Computed values

Calculations on copper indium ditelluride (CuInTe2) [#122] with GGA-PBEsol yield a V/N of 29.6 Å^3/atom. As measured, CuInTe2 (I-42d) has a volume of 29.33 Å³/atom (diffraction).